ZnBe₂Te₃ in Imm2
functional: r2SCAN meta-GGA
volume per atom: 24 Å3/atom

Sc9Al3O2 in P-3m1
functional: r2SCAN meta-GGA
volume per atom: 18 Å3/atom

MnFeSi2 in P21
functional: r2SCAN meta-GGA
volume per atom: 11 Å3/atom

Ba₃Si₂As₄ in C2/c
functional: r²SCAN+rVV10
volume per atom: 30 Å3/atom
experiment: volume = 30.00 Å³/atom (diffraction)

MgIr₂ in P6₃/mmc
functional: r²SCAN+rVV10
volume per atom: 16 Å3/atom
experiment: volume = 16.17 Å³/atom (diffraction)

α-molybdenum monoboride
functional: r2SCAN meta-GGA
volume per atom: 10 Å3/atom
experiment: volume = 10.23 Å³/atom (diffraction)

Ca₅Au₄ in P2₁/c
functional: r²SCAN+rVV10
volume per atom: 26 Å3/atom
experiment: volume = 26.10 Å³/atom (diffraction)

BaAg8Al4 in I4/mmm
functional: r2SCAN meta-GGA
volume per atom: 19 Å3/atom

Na₂SO₃ (sodium sulfite) in P3̄
functional: HSE06 hybrid DFT
volume per atom: 13 Å3/atom
experiment: volume = 13.10 Å³/atom (diffraction)

Li₄MgPd₆Ag₄Si₁₆ in F4̄3m
functional: r2SCAN meta-GGA
volume per atom: 16 Å3/atom

scheelite-type scandium vanadate in I4₁/a
functional: r2SCAN meta-GGA
volume per atom: 10 Å3/atom
experiment: ScVO4 (I41/amd): volume = 11.72 Å³/atom (diffraction)

AgAu₅Si in P4/mmm
functional: r²SCAN+D4
volume per atom: 17 Å3/atom

Rb₂CoCl₅ in P4/mmm
functional: r²SCAN+U
volume per atom: 30 Å3/atom

TlPrTe₂ in R3̄m
functional: r2SCAN meta-GGA
volume per atom: 37 Å3/atom

Ga4Bi3As in P-43m
functional: r²SCAN+rVV10
volume per atom: 29 Å3/atom

GaAl₂C in P6₃/mmc
functional: r2SCAN meta-GGA
volume per atom: 13 Å3/atom

WTeS in P-3m1
functional: r²SCAN+D4
volume per atom: 22 Å3/atom

Rh₆Sn₄B in P6₃/mmc
functional: r2SCAN meta-GGA
volume per atom: 17 Å3/atom
experiment: volume = 16.88 Å³/atom (diffraction)

Ag₃Pb₂Cl₇ in Cm
functional: r²SCAN+rVV10
volume per atom: 24 Å3/atom

ordered Cd₀.₈Zn₀.₂Se in I4̄
functional: r2SCAN meta-GGA
volume per atom: 27 Å3/atom

Tl₂CS₃ (thallium(I) trithiocarbonate) in C2/c
functional: HSE06 hybrid DFT
volume per atom: 30 Å3/atom

MgTaB₄ in P6/mmm
functional: r2SCAN meta-GGA
volume per atom: 9 Å3/atom

rutile SnO2 in P42/mnm, no spin
functional: r2SCAN meta-GGA
volume per atom: 12 Å3/atom
experiment: SnO2 (P42/mnm): volume = 11.91 Å³/atom (diffraction)

NdZrH₄ in P4/mmm
functional: r2SCAN meta-GGA
volume per atom: 11 Å3/atom

SrSmAlO₄ in I4mm
functional: r2SCAN meta-GGA
volume per atom: 12 Å3/atom

SrPtIn in Pnma
functional: r²SCAN+rVV10
volume per atom: 24 Å3/atom

Na₂Er₂B₂TeO₁₀ in P2₁/c
functional: r2SCAN meta-GGA
volume per atom: 12 Å3/atom
experiment: volume = 11.94 Å³/atom (293 K, diffraction)

Li₅Ti₈O₁₆ in P1
functional: r2SCAN meta-GGA
volume per atom: 10 Å3/atom

Zn₂TaN₃ in P31m
functional: HSE06 hybrid DFT
volume per atom: 13 Å3/atom

ilmenite-type TlSbO₃
functional: r²SCAN+rVV10
volume per atom: 17 Å3/atom
experiment: TlSbO3 (P6322): volume = 17.40 Å³/atom (diffraction)

chalcopyrite BeSnP₂
functional: HSE06 hybrid DFT
volume per atom: 20 Å3/atom

Ba₃In in P6₃/m
functional: r2SCAN meta-GGA
volume per atom: 49 Å3/atom